At the PET-MAD-S 1.6 (machine-learned potential) level, RhAl2Cu2 in P4/m (remark: doubtful: it relaxed to a cell whose proportions differ from the given one's by over 8%) shows an atomic volume of 12.8 Å³ per atom.
According to PBEsol, Ga4Al2PBi4Sb in P1 has an atomic volume of 28.9 Å³ per atom.
According to r2SCAN, MnFeCo2Ni6 in P21/m has an atomic volume of 11.0 Å³ per atom.
According to MS1, ZnAl2Se2S2 in P-42m has an atomic volume of 22.5 Å³ per atom.
According to r2SCAN, LaScLu2S6 in Pmn21 has an atomic volume of 22.9 Å³ per atom.
At the MACE-MPA-0 (machine-learned potential) level, Ta2Mo in P-3m1 shows an atomic volume of 17.3 Å³ per atom.
At the r2SCAN+D3(BJ) level, Pd2S3 in Pmmn shows an atomic volume of 21.1 Å³ per atom.
According to r2SCAN, LaPtAlSi2 in I4mm has an atomic volume of 19.1 Å³ per atom.
According to PET-OMat-S (machine-learned potential), Ag5Cu2 in C2/m has an atomic volume of 16.2 Å³ per atom.
At the r2SCAN level, CoPt3Ni3 in Imm2 shows an atomic volume of 12.9 Å³ per atom.
According to HSE03+SOC, SrCa3Zr4N8 in C2/m has an atomic volume of 13.4 Å³ per atom.
At the OFR2 level, HfZrMoSi2 in Cmmm shows an atomic volume of 16.6 Å³ per atom.
At the PET-MAD-S 1.6 (machine-learned potential) level, RhPdBi4 in P4/mmm shows an atomic volume of 26.1 Å³ per atom.
In the lab, In2S3 (R-3c) shows a volume of 21.83 Å³/atom (diffraction). According to PBEsol, In2S3 in P21/m has an atomic volume of 22.7 Å³ per atom.
According to PBEsol, PbSnTeS in Pmmm has an atomic volume of 28.7 Å³ per atom.
Measurements on CdCN2 (R-3m) find a volume of 13.10 Å³/atom (diffraction). At the r2SCAN level, CdCN2 in R-3m shows an atomic volume of 13.2 Å³ per atom.